Calculated properties

crystal & symmetry & system & functional & result & expt. \\
\hline
Ba4Hf3TiO12 & Im-3m & (210) surface & r²SCAN+rVV10 & surface energy 1.6 J/m^2 & - \\
NbWSi & Pnma, no. 62 & - & r2SCAN meta-GGA & formation enthalpy -0.4 eV per atom & - \\
Na32Mn7HfO32 & P1, no. 1 & - & r²SCANh & ρ 3.12 g/cm3; energy above the convex hull of competing phases 25 meV per atom & - \\
Cu3AsTe4 & I-42m, no. 121 & - & HSE06+D3 & calculated Eg 0.0 eV & - \\
Na2SrMnV2O8 & P21/c & - & r²SCAN+U & ρ 3.78 g/cm3; energy above the convex hull of competing phases -14 meV per atom & - \\
Zn7PbSi8Sb4As12 & P1, no. 1 & - & r²SCANh & cell volume per atom 23 Å^3/atom & - \\
Na8ZrO6 & R-3, no. 148 & - & r2SCAN meta-GGA & ρ 3.22 g/cm3; energy above the convex hull of competing phases 51 meV per atom; E_coh per atom 3.98 eV per atom & - \\
InTaS2 & P-6m2, no. 187 & (0001) surface plane & r²SCAN+rVV10 & surface energy 0.2 J/m^2 & - \\
Li3AsO4 (lithium arsenate) & Pmn2_1, no. 31 & (1 1 0) surface plane & r2SCAN meta-GGA & surface energy 0.6 J/m^2 & - \\
Ru2NbAl & Fm-3m, no. 225 & - & r²SCAN+rVV10 & cell volume per atom 14 Å^3/atom & volume = 14.43 Å³/atom (diffraction) \\
RaV4O8 & C2/m & - & r²SCAN+U & cell volume per atom 15 Å^3/atom & - \\
orthorhombic dicalcium germanide & - & - & G0W0@r²SCAN (with r²SCAN's spin-orbit coupling added) & calculated smallest direct gap from G0W0 with spin-orbit coupling 0.92 eV; calculated minimum direct gap minus fundamental gap from G0W0 with spin-orbit coupling 0.00 eV & - \\
In4SnSe8 & R3m, no. 160 & - & r²SCANh & cell volume per atom 27 Å^3/atom & - \\
TiSnO4 & Cmmm, no. 65 & - & r²SCAN+rVV10 & formation enthalpy -2.6 eV per atom & - \\
Mg3Se2S & Cc, no. 9 & Mn on the Mg site (MnMg) & the study of a defect in DD-RSH-CAM (with r²SCAN+rVV10's lattice and size correction) & DD-RSH-CAM donor transition level below the conduction band minimum 4.46 eV; distance of the deepest charge transition level from the closer band edge, calculated with DD-RSH-CAM 0.34 eV & - \\
MgZnSeS & P3m1, no. 156 & - & r²SCAN+U, scaled to measurement & r2SCAN+U-derived photon energy of Mn(II) emission 2.34 eV & - \\
Bi3ScO6 & R-3, no. 148 & without spin polarization & r²SCANh & cell volume per atom 16 Å^3/atom & - \\
Ag6ZnGa & P4/mmm & (112) surface & r2SCAN meta-GGA & surface energy 0.9 J/m^2 & - \\
LiFe2P2 & I4/mmm & - & r2SCAN meta-GGA & cell volume per atom 13 Å^3/atom & - \\
Ag2AlBSe4 & I-4, no. 82 & - & r2SCAN meta-GGA & shear modulus 18 GPa; E 49 GPa & - \\
Ag2InAlSe4 & I-4, no. 82 & - & HSE06 hybrid DFT & calculated minimum direct energy gap 1.61 eV; calculated SOC-corrected band gap 1.55 eV & - \\
BaHgSnS4 & Ama2, no. 40 & - & HSE06 hybrid DFT & calculated Eg 2.9 eV & band gap = 2.77 eV (powder) \\
TlCl2 & I41/a & - & evGW0 from r²SCAN & Eg^dir (evGW₀) 4.55 eV & - \\
HgBeSe2 & I-42d & - & HSE06 hybrid DFT & total magnetic moment per atom 0.0 Bohr magnetons per atom & - \\
InAsTe3 & R3m, no. 160 & - & HSE06 hybrid DFT & calculated minimum direct energy gap 1.44 eV; calculated SOC-corrected band gap 0.80 eV & - \\
BaCu2GeTe4 & Ama2, no. 40 & - & r²SCAN+rVV10 & shear modulus 17 GPa; E 42 GPa & - \\
SmUN2 & P4/mmm, no. 123 & - & r2SCAN meta-GGA & bulk modulus 152 GPa & - \\
RbNi2F6 & Fd-3m, no. 227 & - & r2SCAN meta-GGA & ρ 4.18 g/cm3; energy above the convex hull of competing phases -4 meV per atom; E_coh per atom 4.08 eV per atom; DOS at the Fermi level 0.18 per eV per atom & - \\
Sr2LaGa11O20 & Cm, no. 8 & - & an optimally tuned hybrid (PBE-based) & tuned short-range exact-exchange admixture 28.8 %; ⟨r²⟩ − ⟨r⟩² of the Wannier function used for tuning 1.07 Å² & - \\
Sr2Ta2O7 (strontium pyrotantalate) & Cmc2_1, no. 36 & - & HSE06 hybrid DFT & calculated Eg 4.5 eV & Sr2Ta2O7 (Cmcm): band gap = 4.5 eV \\
CaNiIn2 & Cmcm, no. 63 & - & r2SCAN meta-GGA & bulk modulus 64 GPa & - \\
Ru5Ir4 & I4/mmm, no. 139 & (3 0 1) surface plane & RPBE & ΔE_ads of undissociated N2 at the RPBE level -0.29 eV & - \\